Simulation summary

compound & symmetry & system & method & remark & result & expt. \\
\hline
La3NbO7 & Cmcm & uniaxial strain ∥ [100]: -3% & DFT (PBE) & - & atomic volume 15 Å3/atom & unstrained La3NbO7 (Cmcm): volume 15.01 Å³/atom (diffraction) \\
NbMoSSe3 & P3m1 & - & DFT (PBEsol) & - & N(E) within ~0.2 eV of E_F 0.481 states/eV per atom & - \\
TiPtS2Se2 & P3m1 & - & rev-vdW-DF2 & - & calculated bandgap energy 0.0 eV & - \\
VNiCu & Imm2 & uniaxial strain ∥ [001]: +3% & DFT (LDA) & - & atomic volume 11 Å3/atom & - \\
FeCoB & Ima2 & (001)-plane biaxial strain: +1.5%, cell clamped out of plane & DFT (LDA) & - & total magnetic moment per atom 0.9 Bohr magnetons per atom & - \\
Sr2ZrRuO6 & P4/mmm & - & rSCAN & not the ground state & total magnetic moment per atom 0.2 Bohr magnetons per atom & - \\
Sr2ZrSnO6 & P4/m & - & DFT (PBEsol) & - & calculated density 5.896 g/cm³; mean nearest-neighbour distance 2.173 Å; unit-cell parameter a 5.710 Å; c-axis lattice parameter 4.157 Å; ⟨d⟩ from the Zr site to its 6 NNs 2.075 Å & - \\
LiCuS2 & Pnnm & on the lattice of LiAgS2 & DFT (LDA) & doubtful: the gap is so narrow that the bands may be crossed or inverted & calculated bandgap energy 0.0 eV & - \\
K4ZnP2 & R-3m & +1.5% shear strain between [0001] and [1-100] & SCAN & - & effective mass of electrons 0.29 m_0 & - \\
Mg2Co2Ta2O9 & P-3c1 & - & PBE+U & - & total magnetic moment per atom 0.4 Bohr magnetons per atom & - \\
Li3Hg2SbO6 & C2/m & - & DFT (r2SCAN) & - & effective mass of electrons 0.34 m_0 & - \\
AgLi & P4/mmm & - & DFT (LDA) & - & c13 56.76 GPa; c33 70.28 GPa; c44 37.93 GPa; Hill-averaged Poisson ratio 0.389 & - \\
InAl2PAs2 & I-4m2 & at 1 GPa & GW (G₀W₀@PBEsol) & - & calculated bandgap energy 1.9 eV & - \\
hexagonal YAlO3 & P63/mmc & - & GW (G₀W₀@PBE) & - & calculated bandgap energy 5.4 eV & - \\
V2H & I41/amd & (001)-plane biaxial strain: -3%, cell clamped out of plane & MACE-MPA-0 (machine-learned potential) & - & energy relative to the unstrained structure 21.84 meV atom⁻¹; mean biaxial stress (tension positive) -12.57 GPa & - \\
ordered LuIn0.5Ga0.5Se3 & P-3m1 & - & PET-MAD-S 1.6 (machine-learned potential) & - & c11 45.30 GPa; c12 77.15 GPa; c13 31.51 GPa; c33 95.36 GPa; c44 16.40 GPa & - \\
InPbS & R-3m & - & rev-vdW-DF2 & - & calculated bandgap energy 0.0 eV & - \\
Co7PtPd6 & P4/mmm & 12 GPa & WC & - & N(E) within ~0.4 eV of E_F 1.159 states/eV per atom; spin polarization P close to the Fermi level -66.69 %; maximum spin magnetic moment on a single atom 1.843 Bohr magnetons & - \\
LaFe3Sn2 & P6/mmm & (0001)-plane biaxial strain: +1.6%, cell clamped out of plane & DFT (PBE) & - & mean nearest-neighbour distance 2.792 Å; min. Sn–1NN distance 2.688 Å; distance from tin to the furthest atom in its first coordination sphere 2.688 Å & - \\
Cr3MoN2 & Imm2 & - & DFT (LDA) & - & formation energy from the elements -0.6 eV/atom & - \\
L10 FePd & P4/mmm & - & DFT (PBEsol) & - & atomic volume 13 Å3/atom & - \\
SD-Li2PNO2 & - & +3% (010) biaxial strain & DFT (PBE) & - & effective mass of electrons 0.58 m_0 & - \\
NiIn2 & P-3m1 & - & DFT (PBEsol) & - & N(E) within ~0.2 eV of E_F 0.588 states/eV per atom; mean magnitude of the group velocity on the Fermi surface 6.213 10⁵ m/s & - \\
B3As2Sb & Imm2 & - & DFT (PBE) & - & calculated density 5.478 g/cm³; mean nearest-neighbour distance 2.112 Å; unit-cell parameter a 3.513 Å; b lattice parameter 10.54 Å; c-axis lattice parameter 4.977 Å; ⟨d⟩ from the As site to its 4 NNs 2.103 Å & - \\